Compound  Symmetry  System  Functional  Remark  Result  measured
rhombohedral CoCuSi₄  R3̄m, rhombohedral  -  DFT-r2SCAN  doubtful: it includes the strain energy of another functional's geometry  heat of formation -0.11 eV atom⁻¹  -
tetragonal TiCoNiSi₆  I4mm, tetragonal  -  DFT (LDA)  without LO-TO splitting  highest Γ-point phonon frequency 430 cm^-1  -
ilmenite-type ZnSnO₃(0001) surface  -  film 19.1 angstroms in thickness  WC  -  computed bandgap energy 1.53 eV  bulk ZnSnO3 (R-3): optical gap 3.7 eV (at an unstated temperature, by optical absorption)
orthorhombic PdSi(100) surface  -  film 8.3 angstroms in thickness  DFT-PBE  -  DOS within ~0.2 eV of EF 0.387 states/eV per atom  -
orthorhombic ordered In₁.₅Ga₀.₅NAs  Cmm2, orthorhombic  -  PBE+D3(BJ)  -  computed bandgap energy 0.00 eV  -
HfZrN2  P-6m2  C substituting for N, 25% C  DFT-r2SCAN  -  DOS within ~0.4 eV of EF 0.242 states/eV per atom  -
rhombohedral CdPtF₆  R3̄, rhombohedral  In replacing Cd, substitution level 1/4  DFT-PBE  -  substitutional energy -0.37 eV  -
L12 MnZn₃  -  -  vdW-DF-C09  not the ground state  DOS within ~0.4 eV of EF 0.574 states/eV per atom; DOS spin polarization near EF -25.48 %; max. atomic spin moment ms 2.853 Bohr magnetons  MnZn3 (α): ordered moment 2.5 μB (for Mn, neutron diffraction)
trigonal Rb₂SnF₆(101̄0) surface  P3̄m1, trigonal  film 10.7 angstroms in thickness  RPBE  doubtful: it includes the strain energy of another functional's geometry  γ_surf 0.13 J/m^2  -
tetragonal ordered Mg₀.₂Zn₀.₈O  I4̄, tetragonal  -  DFT-PBEsol  -  unit cell dimension a 7.208 Å; c-axis length 4.559 Å; density ρ 5.129 g cm⁻³; avg. NN distance rNN 1.970 Å; mean bond length at the Mg site for 4-fold coordination 1.967 Å  -
MgGeO₃ ilmenite(0001) surface  -  film 4.6 angstroms in thickness  DFT (LDA)  -  ionisation energy 5.43 eV  -
tetragonal InGa₂As₃(100) surface  I4̄m2, tetragonal  film 6.2 angstroms in thickness  DFT-r2SCAN  -  ionisation energy 5.10 eV  -
orthorhombic Mg₂Cd  Cmcm, orthorhombic  Pb replacing Mg (next to 6 Cd and 6 Mg), substitution level 1/24  PET-OMAD-S (machine-learned potential)  -  substitutional energy 0.29 eV  -
trigonal SrMgCuSb₂  P3m1, trigonal  Ge replacing Sb (next to 1 Cu and 3 Mg), substitution level 1/12  PET-OMat-S (machine-learned potential)  -  substitutional energy 0.94 eV  -
BiSbSe3  Pnma  (100) surface, 11.6 Å film  DFT-r2SCAN  -  ionisation energy 5.54 eV  -
SiGe2N4  P21/m  -  WC  doubtful: it includes the strain energy of another functional's geometry  heat of formation -0.56 eV atom⁻¹  -
AuCu3-type LuGa₃(111) surface  -  film 9.6 angstroms in thickness  DFT-r2SCAN  -  γ_surf 1.05 J/m^2  -
monoclinic ordered TiGe₀.₅Si₁.₅  P2, monoclinic  -  DFT-r2SCAN  -  unit cell dimension a 4.837 Å; b-axis length 8.330 Å; c-axis length 4.927 Å  -
Mg2SnSiP4  I-4  -  PBEsol+SOC  -  computed bandgap energy 1.55 eV  -
rock-salt HfN  Fm-3m  -  DFT (LDA)  -  V/N 11.1 Å³ per atom  volume 11.53 Å³/atom (diffraction)
rutile VO2  P42/mnm  (100) surface, 13.7 Å film  MACE-MPA-0 (machine-learned potential)  -  γ_surf 0.77 J/m^2  -
Mo3Ni  Pm-3m  (111) surface, 4.4 Å film  DFT-PBEsol  -  γ_surf 2.81 J/m^2  -
trigonal ordered WS₁.₅Se₀.₅  P3m1, trigonal  neutral antisite S on the W sublattice (next to 6 S), 24-atom simulation cell, with respect to the elemental phases  PBE+D3(BJ)  -  formation energy 6.16 eV  -
orthorhombic Ta₂O₅(110) surface  Cmmm, orthorhombic  film 11.1 angstroms in thickness  DFT-r2SCAN  -  electron affinity 3.98 eV  Ta2O5 (phase not stated): electron affinity 3.2 eV
4H-SnS₂  -  2D sheet, thickness of 3 layers  DFT (LDA)  -  ionisation energy 6.82 eV  SnS2 (P-3m1): ionisation energy 6.44 eV (single crystal, 300 K, slight surface contamination, possible band bending, XPS)
tetragonal Pb₄SnSe₅  I4/mmm, tetragonal  -  PET-OMat-S (machine-learned potential)  -  lowest q = 0 optical phonon frequency ν_opt (minus sign if imaginary) -52.23 cm^-1  -
BiSbSeTe2  Pm  -  PET-OMat-S+D3(BJ) (machine-learned potential)  -  lowest q = 0 optical phonon frequency ν_opt (minus sign if imaginary) 41.58 cm^-1  -
monoclinic Zr₂TiSi₃O₁₂  P2, monoclinic  -  DFT (LDA)  -  conduction-band effective mass 1.90 m₀  -
wurtzite InSb(112̄0) surface  P6₃mc, hexagonal  film 4.6 angstroms in thickness  DFT (LDA)  -  electron affinity 3.85 eV  InSb (phase not stated): electron affinity 4.59 eV (77 K)
tetragonal Li₂ZnOSe  P4/mmm, tetragonal  -  DFT-HSE06  -  computed largest gap near EF 1.248 eV; computed HOMO-LUMO gap 1.248 eV  -
orthorhombic HfO₂(001) surface  Pbca, orthorhombic  film 5.1 angstroms in thickness  PBE0@PBE  -  electron affinity 3.16 eV  HfO2 (phase not stated): electron affinity 2.5 eV
tetragonal ordered CdTe₀.₅S₀.₅  P4̄m2, tetragonal  neutral Te self-interstitial, 32-atom simulation cell, with respect to the elemental phases  DFT-PBE  -  formation energy 1.34 eV  -